With PET-OMAD-S (machine-learned potential), we obtain for Zr5C2N3 (space group R-3m, #166) a volume per atom of 12 Å^3/atom.
With LDA, we obtain for ordered Sn0.5Ge0.5 (space group P63mc, #186) a volume per atom of 28 Å^3/atom.
Calculations on CuAu-ordered In0.5Ga0.5Sb with MACE-MPA-0 (machine-learned potential) yield a volume per atom of 33 Å^3/atom.
Calculations on ScGaAl2O6 (space group R3) with MACE-MPA-0+D3(BJ) (machine-learned potential) yield a volume per atom of 10 Å^3/atom.
With LDA, we obtain for Ce (space group P63/mmc) a volume per atom of 22 Å^3/atom. In the lab, Ce (Fm-3m) shows a volume of 34.37 Å³/atom (diffraction).
With rSCAN, we obtain for cubic TiC (P = 10 GPa) a volume per atom of 10 Å^3/atom. In experiments on TiC (Fm-3m) at ambient pressure, the volume is 10.13 Å³/atom (diffraction).
Calculations on TaNb3As2P2 (space group Pmm2) with r²SCAN yield a volume per atom of 17 Å^3/atom.
With r²SCAN, we obtain for O3-NaCoO2 (space group R-3m, #166) a volume per atom of 9 Å^3/atom.
With PBEsol, we obtain for Co2Al5 (space group P63/mmc, #194) ((0001)-plane biaxial strain: +2.4%) a volume per atom of 14 Å^3/atom. In the lab, unstrained Co2Al5 (P63/mmc) shows a volume of 13.67 Å³/atom (diffraction).
With PBEsol, we obtain for delta-WN (space group P-6m2, #187) (+1.5% [11-20] uniaxial strain) a volume per atom of 10 Å^3/atom. In experiments on unstrained WN (P-6m2), the volume is 10.23 Å³/atom (diffraction).
Calculations on ilmenite TiFeO3 ((0001)-plane biaxial strain: +1%) with PET-OMat-S (machine-learned potential) yield a volume per atom of 11 Å^3/atom. Experimentally, unstrained TiFeO3 (R-3) has a volume of 10.53 Å³/atom (diffraction).
With PBEsol, we obtain for MgFBr (space group P63/mmc, #194) (+1.2% [1-100] uniaxial strain) a volume per atom of 23 Å^3/atom.